Simulation summary

Calculations on silver(I) selenide in No. 63 (starting from the Cmcm structure) with SevenNet-0 (machine-learned potential) yield a volume per atom of 24.2 Å³/atom. In experiments on Ag2Se (P212121), the volume is 19.80 Å³/atom (diffraction).
With r²SCAN+D3(BJ), we obtain for NbReS2Se2 in P-6m2 a volume per atom of 19.9 Å³/atom.
With DFT-PBE, we obtain for In4LiNi in No. 140 a volume per atom of 20.7 Å³/atom.
With rigid-ion Morse (force field), we obtain for manganese monoxide in No. 119 (remark: doubtful) a volume per atom of 14.0 Å³/atom. As measured, MnO (Fm-3m) has a volume of 10.97 Å³/atom (diffraction).
Calculations on CuLaO3Rb in No. 44 with DFT-PBEsol yield a volume per atom of 15.2 Å³/atom.
Calculations on S in P3221 (at 1.5 GPa) with DFT (LDA) yield a volume per atom of 19.3 Å³/atom. When S (Fddd) at ambient pressure is measured, the volume is 26.15 Å³/atom (293 K, diffraction).
Calculations on t-hafnium dioxide with PW91 yield a volume per atom of 11.3 Å³/atom. As measured, HfO2 (P21/c) has a volume of 11.53 Å³/atom (diffraction).
With DFT-PBEsol, we obtain for ordered Hf0.25Zr0.75Si in No. 47 a volume per atom of 17.4 Å³/atom.